Simulation summary

r2SCAN+rVV10 gives F15Fe3Ru2 (P-1) a cell volume per atom of 11.8 A^3/atom.

Experimentally, S2Ta3 (Aem2) has a volume of 18.05 Å³/atom (diffraction). r2SCAN+rVV10 predicts that S2Ta3 (Aem2) has a cell volume per atom of 18.1 A^3/atom.

DFT-PBE gives B2CrO6Y (R-3) a cell volume per atom of 10.4 A^3/atom.

r2SCAN+U gives CrMnNaO4 (Imma) a cell volume per atom of 10.7 A^3/atom.

DFT-PBEsol predicts that O3TcTl (Fd-3m) has a cell volume per atom of 13.7 A^3/atom.

DFT (r2SCAN) gives Nb3Zr (Fm-3m) a cell volume per atom of 19.0 A^3/atom.

r2SCAN+rVV10 gives AuCsO2 (Cmcm) a cell volume per atom of 23.7 A^3/atom.

r2SCAN+U gives O7V3 (P21/m) a cell volume per atom of 15.3 A^3/atom.